Calculated properties

Calculations on WHf2S3Te3 [P3m1] with rVV10 yield a volume of 25.1 Å³ per atom. With PBEsol, we obtain for BaSrPdAg [Amm2] (+2% biaxial strain in the (001) plane) a volume of 30.4 Å³ per atom. With r2SCAN-L, we obtain for ZnLaSi [P-6m2] a volume of 22.4 Å³ per atom. With r2SCAN, we obtain for NaKCs2OI2 [Immm] (+2.4% biaxial strain in the (001) plane) a volume of 39.6 Å³ per atom. With PBEsol, we obtain for VAlSr2O6 [Fm-3m] a volume of 10.9 Å³ per atom. With optB86b-vdW, we obtain for 3R-MoSe2 [R3m] (+1% uniaxial strain along [1-100]) a volume of 20.6 Å³ per atom. With PET-MAD-S 1.6 (machine-learned potential), we obtain for potassium hexafluorobismuthate(V) [P312] a volume of 19.9 Å³ per atom. As measured, KBiF6 (P-4c2) has a volume of 17.33 Å³/atom (diffraction). With LDA, we obtain for InCl2I [C2/m] a volume of 32.9 Å³ per atom. Calculations on magnesium antimonate [P-31m] with SevenNet-0 (machine-learned potential) yield a volume of 12.0 Å³ per atom. Measurements on MgSb2O6 (P42/mnm) find a volume of 10.97 Å³/atom (diffraction). Calculations on germanium(IV) oxide [Pna21] with PET-MAD-S 1.6 (machine-learned potential) yield a volume of 15.4 Å³ per atom. Experiment gives GeO2 (P42/mnm) a volume of 9.26 Å³/atom (diffraction). Calculations on NiSn2Pb2 [Immm] with PET-OMat-S (machine-learned potential) yield a volume of 26.3 Å³ per atom. Calculations on AuAsS [Pnma] with r2SCAN yield a volume of 22.7 Å³ per atom. With HSE06, we obtain for IrAgCu2 [P4/mmm] (at 5 GPa) a volume of 13.5 Å³ per atom. Calculations on CdAg2Se4 [I41/a] with optB88-vdW yield a volume of 23.9 Å³ per atom. Calculations on Cs2HgBr [Cmcm] with PET-OMat-S (machine-learned potential) yield a volume of 53.4 Å³ per atom. Calculations on Ti8CO [Fm-3m] with SCAN yield a volume of 14.6 Å³ per atom. With r2SCAN, we obtain for IrV2C [R3m] a volume of 11.4 Å³ per atom. Calculations on Sc2Ba2O5 [P4/mmm] with PBEsol yield a volume of 15.4 Å³ per atom. Calculations on PtVTi2 [P4/mmm] with LDA yield a volume of 14.4 Å³ per atom. With PET-OMat-S (machine-learned potential), we obtain for AlW5 [P4/mmm] a volume of 15.9 Å³ per atom. Calculations on TiIn2MgO6 [R3] with HSE06 yield a volume of 11.3 Å³ per atom. Calculations on In4Sb3N [P-43m] with PBEsol yield a volume of 28.7 Å³ per atom. With HISS, we obtain for TlSbF4 [C2] (+1% biaxial strain in the (001) plane) a volume of 21.5 Å³ per atom. Experiment gives unstrained TlSbF4 (P21/c) a volume of 18.04 Å³/atom (diffraction). With r2SCAN, we obtain for Al2GaScN4 [P3m1] a volume of 11.7 Å³ per atom.